| crystal | symmetry | case | lab value | method | remark | result |
|---|---|---|---|---|---|---|
| BGaPSb | I212121 | - | - | GGA-PBE | - | cell volume per atom 19.3 Å³/atom |
| Al2InSb3 | I-4m2 | (100)-oriented surface, 6.7 Å thick layer | - | r²SCAN | - | average nearest-neighbor distance 2.708 angstrom; slab thickness between the outermost nuclei 5.124 angstrom; closest atom–atom distance 2.665 angstrom |
| AsGaIn2P2 | P3m1 | neutral vacant phosphorus site (next to 3 Ga and 1 In), pure-element reservoirs, 24-atom supercell | - | PET-OMAD-S (machine-learned potential) | - | formation energy 2.44 eV |
| AsGaIn3N3 | Pm | - | - | GGA-PBEsol | - | cell volume per atom 16.9 Å³/atom |
| AlRu | - | (110) film, about 8 Å thick, with Zr for the outermost Al | - | GGA-PBE | - | calculated band gap 0.00 eV |
| LaNi2Ge2 | I4/mmm | - | - | AM05 | - | E_form -0.69 eV atom⁻¹ |
| orthorhombic SiSr2 | - | - | formation enthalpy = -119.1 kJ/mol (powder, 298 K, Knudsen effusion mass spectrometry and weight loss) | GGA-PBE | - | E_form -0.37 eV atom⁻¹ |
| ordered Sn0.5Si0.5O2 | Cmmm | (010)-oriented surface, 13.0 Å thick layer | - | PET-MAD-S 1.6 (machine-learned potential) | - | surface energy γ 1.35 J/m² |
| HgSe | - | (110)-oriented slab, roughly 9 angstroms thick | - | HSE | - | CBM depth below vacuum 4.49 eV |
| MgO | - | (110) film, about 8 Å thick, with Ni for the outermost Mg | - | DFT-LDA | - | average nearest-neighbor distance 1.849 angstrom; vertical distance between the top and bottom atoms 6.148 angstrom; substituent–host nearest-neighbor distance in the film 1.738 angstrom |
| CoNiSi4 | P4/mmm | neutral cobalt-on-nickel antisite, pure-element reservoirs, 24-atom supercell | - | GGA-PBE | doubtful: it includes the strain energy of another functional's geometry | formation energy -0.12 eV |
| RuIr | P4/mmm | - | - | GGA-PBE | - | DOS near EF (about ±0.2 eV) 0.936 states/eV per atom; average electron speed at the Fermi level 6.669 10⁵ m/s |